Computed values

- Ga2PBr (P-6m2): rev-vdW-DF2 electron band mass 0.60 m0
- MoCu (R-3m), on the lattice of NbCu: r²SCAN mean nearest-neighbor separation 2.737 Å, average nearest-neighbor distance at the 12-coordinate Mo site 2.781 Å
- Al2SiO5 (Pnnm, #58), biaxially strained by -1.5% in the (001) plane: GGA-PBE lattice constant a 7.759 Å, b 7.861 Å, c-axis lattice parameter 5.663 Å, D_calc 3.116 g/cm^3, mean nearest-neighbor separation 1.709 Å, shortest bond length from O to its first coordination sphere 1.629 Å; vs observed: Al2SiO5 (Pnnm): a = 7.792, b = 7.896, c = 5.553 Å (back-reflection Weissenberg X-ray, on the paper's own axes); unstrained Al2SiO5 (andalusite, Pnnm): density 3.1 g/cm³
- PbSrTi2O6 (Amm2), on the lattice of BaSrTi2O6: GGA-PBE theoretical lowest direct band-gap energy E_dir 2.603 eV
- Ni2PdIrSi2Ge2 (Pm, #6), biaxially strained by -1.5% in the (001) plane: GGA-PBEsol longest Si bond length in the first coordination shell 2.698 Å, perpendicular strain ε⊥ along the (001) normal 1.632 %
- ZrYS2 (R-3m, #166), at 9 gigapascals: WC theoretical bandgap 0.0 eV
- AlIn2ScO6 (R3, #146), at the lattice parameters of ScGa2AlO6: WC (remark: doubtful) harmonic mean of the directional hole effective masses 1.281 m0
- MoTiSe4 (Pmma, #51), at 3 gigapascals: PBE+D3(BJ) longest Ti bond length in the first coordination shell 2.566 Å, volumetric change -4.954 %
- MoVHf2Si4 (Pmmm, #47): GGA-PBE electronic density of states near the Fermi level (within about 0.2 eV) 0.815 states/eV per atom
- LiF (Fm-3m), at 10 GPa: DFT-LDA electron band mass 1.08 m0
- TiPtSi (Pnma), -0.8% biaxial strain in the (001) plane: GGA-PBE E(ε) − E(0) 1.994 meV atom⁻¹, average in-plane stress (σxx + σyy)/2 (tensile > 0) -2.699 GPa
- Ag13Mg3 (P4mm, #99), -3% biaxial (001) strain at constant perpendicular cell length: PET-OMAD-S (machine-learned potential) E(ε) − E(0) 21.71 meV atom⁻¹, average in-plane stress (σxx + σyy)/2 (tensile > 0) -7.517 GPa